Calculated properties

| Formula | Space group | System | Functional | Remark | Result | measured |
|---|---|---|---|---|---|---|
| lithium indium diselenide (LiInSe$_{2}$) | R-3m, rhombohedral | - | r²SCAN+rVV10 | - | density 5.45 g/cc; energy relative to competing phases 36 meV/atom; cohesion energy 3.41 eV/atom | LiInSe2 (orthorhombic, Pna21): density = 4.47 g/cm³ |
| LiRaCl3 | P4/mbm | - | r²SCAN | without LO-TO splitting | highest phonon wavenumber at q = 0 (without LO–TO splitting) 320 cm⁻¹ | - |
| PbCa$_{2}$Cl$_{6}$ | Pnnm, orthorhombic | window: 120 400 | GGA-PBEsol | - | wavenumber of the most intense Raman band in the 120–400 cm⁻¹ region 198 cm⁻¹; absolute Raman efficiency of the dominant line in the 120–400 cm⁻¹ window 56.6 10⁻⁹ per cm and steradian; Raman efficiency summed over all non-longitudinal modes between 120 and 400 cm⁻¹ 205.9 10⁻⁹ per cm and steradian; integrated intensity of the strongest Raman peak between 120 and 400 cm⁻¹ relative to the whole spectrum 15 %; highest Γ-point phonon frequency without LO–TO splitting 286 cm⁻¹ | - |
| SnCsI$_{2}$Cl | Pmc2$_{1}$, orthorhombic | - | DD-r²SCANH with spin-orbit coupling | - | smallest vertical gap relative to the band gap E$_{g}$, both from DD-r2SCANH 0.00 eV | - |
| trigonal kalsilite (AlKSiO$_{4}$) | - | - | r²SCAN+rVV10 | - | mean atomic volume 14.2 Å³/atom | volume = 14.32 Å³/atom (diffraction) |
| RbYTe$_{2}$O$_{6}$ | Pnma, orthorhombic | - | r²SCAN, of the electrons alone, at long wavelengths | - | refr. index 1.822; Δn 0.086 | - |
| tetradymite (Bi$_{2}$Te$_{2}$S) | R-3m, rhombohedral | - | r²SCAN with spin-orbit coupling | - | E$_{inv}$ (r2SCAN, negative for inverted bands) -0.18 eV | - |
| BaCu3TeS2 | Ama2 | - | r²SCAN, from the Fermi surface | - | ⟨ω$_{p}$⟩ 2.30 eV | - |
| TcMgLiSi | P4/nmm, tetragonal | - | r²SCAN | the magnetic order is undecided | maximum local magnetic moment 0.37 Bohr magnetons; saturation magnetisation μ_0M_s 0.00 T; abs((N_↑ − N_↓)/(N_↑ + N_↓)) at E$_{F}$ 0.0 %; energy advantage of parallel spin alignment over the best alternative arrangement -6 meV per magnetic atom | - |
| Li$_{3}$LuB$_{2}$O$_{6}$ | P-3, trigonal | - | HSE | - | magnetic moment 0.00 μ_B/atom | - |
| W$_{2}$CaO$_{6}$ | R32, rhombohedral | - | r²SCAN, from the Fermi surface | - | ⟨ω$_{p}$⟩ 5.41 eV | - |
| KHg2 | Imma | - | GGA-PBEsol | - | ω$_{log}$ 4.1 meV; London magnetic penetration depth of the defect-free crystal 60 nm; intrinsic coherence length ξ$_{0}$ 279 nm; superconducting gap anisotropy on the Fermi surface 82 %; product λ⟨ω²⟩ of EPC constant and mean square phonon frequency 23 meV² | - |